Calculations on Sr2RuFeO6 (space group C2/m) (+1% strain along [100], no Poisson relaxation) with GGA-PBEsol (remark: doubtful: two programs disagree under PBEsol) yield a density of states within about 0.2 eV of the Fermi level of 0.476 states/eV per atom, a spin polarisation near the Fermi level of 29.27 %, a largest spin moment on one atom of 2.917 μB and an energy relative to the unstrained cell of 0.905 meV/atom.
Calculations on Gd2MoO6 (space group I-42m) with r²SCAN yield a magnetic moment of 1.56 μB/atom.
With r²SCAN, we obtain for In2Al4As5Bi (space group P3m1) (-1.5% (0001) biaxial strain) an energy relative to the unstrained cell of 5.402 meV/atom and a mean in-plane stress, positive in tension of -2.244 GPa.
With rVV10, we obtain for C7H3ClN2O2 (space group P-1) (at 4.5 GPa) (remark: doubtful: the cell isn't fully relaxed) a volume of 10.1 Å³/atom. When C7H3ClN2O2 (P-1) at ambient pressure is measured, the volume is 12.91 Å³/atom (294 K, diffraction).
Calculations on SnCd3Se4 (space group Fmmm) with HSE yield a calculated band gap of 0.00 eV.
With PET-OMat-S (machine-learned potential), we obtain for Ca5Ga4Pb (space group P4/mmm) (remark: doubtful: it relaxed to a cell whose proportions differ from the given one's by over 8%) a shear modulus (Hill average) of 19.90 GPa, a Young's modulus (Hill average) of 50.50 GPa, an elastic constant C11 of 61.08 GPa, an elastic constant C12 of 12.52 GPa, an elastic constant C13 of 34.17 GPa and an elastic constant C33 of 45.14 GPa.
Calculations on zinc blende gallium nitride (+0.8% uniaxial deformation along [110]) with HSE yield a density of 6.090 g/cm³, a mean distance to the nearest neighbour of 1.948 Å, a shortest distance from N to its first shell of neighbours of 1.948 Å, a longest distance from N to its first shell of neighbours of 1.952 Å and a mean transverse strain of -0.196 %. Experimentally, unstrained GaN (zincblende, F-43m) has a density of 6.095 g/cm³.
With CAM-B3LYP, we obtain for RbAuC2 (space group P4/mmm) a calculated band gap of 5.85 eV.
Calculations on Zr2TaC2 (space group C2/c) with BEEF-vdW yield a formation energy of -0.75 eV/atom.
With r²SCAN, we obtain for SrIrIn2 (space group Cmcm) a reflectance at 589 nm of 50.53 %, a refractive index at 589 nm of 2.294, an extinction coefficient at 589 nm of 2.774, a refractive index at 193 nm of 1.331 and an extinction coefficient at 193 nm of 1.764.
Calculations on Ge4S2SeTe (space group R3m) (ordered R3m structure with 30% unlike-atom pairs) with r²SCAN yield a density of 4.977 g/cm³, a mean distance to the nearest neighbour of 2.617 Å, a lattice constant a of 3.910 Å and a lattice constant c of 84.85 Å.
With r²SCAN, we obtain for molybdenum trioxide-II (space group P21/m) a median energy of the optical transitions of 5.899 eV.